Computed values

## InGaSSe [R3m]
DFT (LDA) results
calculated smallest direct gap: 0.474 eV

## 4H-CSi, at a pressure of 12 GPa
DFT-PBE results
volume: 10.0 Å³ per atom
measured: CSi (R3m) at ambient pressure: volume = 10.33 Å³/atom (diffraction)

## AgBiTa2O7 [P4/mmm]
DFT-PBEsol results
electron effective mass: 0.90 electron masses

## Na3ScF6 [P21/c], -1% biaxial strain in the (001) plane
DFT-PBEsol results
lattice constant a: 5.517 Å
lattice constant b: 5.754 Å
lattice constant c: 9.796 Å
density: 2.921 g/cm³
mean distance to the nearest neighbour: 2.086 Å
shortest distance from Sc to its first shell of neighbours: 2.002 Å
measured: Na3ScF6 (P21/c): a = 5.602 Å (diffraction, on the paper's own axes); unstrained Na3ScF6 (β, P21/c): density = 2.87 g/cm³ (X-ray density, X-ray diffraction)